We ran PBEsol on chalcopyrite AgAlSe2 ([001] axis strained uniaxially by +2%) and found that its average volume per atom is 24 Å³/atom. Measurements on unstrained AgAlSe2 (I-42d) find a volume of 23.83 Å³/atom (diffraction).
We ran PBEsol on B2NRh2Sr (I4/mmm, tetragonal) (at 10 GPa) and found that its average volume per atom is 12 Å³/atom.
When K2Li2S4Th (C2/m, monoclinic) is calculated with r²SCAN+D4+SOC, the average volume per atom is 24 Å³/atom.
When LiNSSr2 (P4/mmm, tetragonal) is calculated with PBEsol, the average volume per atom is 20 Å³/atom.
When MoB2 (P63/mmc) is calculated with r²SCAN-L, the average volume per atom is 9 Å³/atom. In the lab, MoB2 (P6/mmm) shows a volume of 8.27 Å³/atom (diffraction).
We ran PET-OMAD-S (machine-learned potential) on Ca2HfIr4Zr3 (C222, orthorhombic) and found that its average volume per atom is 22 Å³/atom.
When AsNbZr (I4/mmm, tetragonal) is calculated with r2SCAN, the average volume per atom is 18 Å³/atom.
When InMgZr2 (P4/mmm, tetragonal) is calculated with PBEsol, the average volume per atom is 22 Å³/atom.
When BiSb3SeTe5 (Pm, monoclinic) is calculated with HSE06+D3(BJ), the average volume per atom is 30 Å³/atom.
When GeO8Si3 (P-4, tetragonal) is calculated with AM05, the average volume per atom is 16 Å³/atom.
When velikite (Cu2HgS4Sn) is calculated with LDA, the average volume per atom is 21 Å³/atom.
When FrNa2AsTe4 (I-42m) is calculated with r2SCAN, the average volume per atom is 41 Å³/atom.
When InLa2Si2 (Immm, orthorhombic) is calculated with r2SCAN, the average volume per atom is 25 Å³/atom.
When CaLa2Mg (Fm-3m, cubic) is calculated with BLYP, the average volume per atom is 36 Å³/atom.
We ran MACE-MPA-0 (machine-learned potential) on CoMnSi4 (P4/mmm, tetragonal) and found that its average volume per atom is 13 Å³/atom.
When Ag4AsBiK2 (Pmm2, orthorhombic) is calculated with PBEsol, the average volume per atom is 27 Å³/atom.
When BaCu2O2 (I4_1/amd, tetragonal) is calculated with r²SCAN+D4, the average volume per atom is 16 Å³/atom. In the lab, it shows a volume of 16.48 Å³/atom (diffraction).
We ran HISS on Al2Ga2S3Se2Te (P1, triclinic) and found that its average volume per atom is 25 Å³/atom.
When As5GaIn4 (Imm2, orthorhombic) is calculated with r2SCAN, the average volume per atom is 27 Å³/atom.
We ran TM on NbZn2 (I4/mmm, tetragonal) (remark: doubtful: the cell isn't fully relaxed) and found that its average volume per atom is 15 Å³/atom. In the lab, NbZn2 (P63/mmc) shows a volume of 15.02 Å³/atom (diffraction).
When YCuOSe (P4/nmm) (at 5 GPa) is calculated with N12, the average volume per atom is 15 Å³/atom.
When 1T-HfSe2 (P-3m1) is calculated with r²SCAN+rVV10, the average volume per atom is 25 Å³/atom.
When Ta2Ti3Zr (P4/mmm, tetragonal) is calculated with MS1, the average volume per atom is 18 Å³/atom.
When NaInZrF6 (P312) is calculated with r²SCAN+SOC, the average volume per atom is 18 Å³/atom.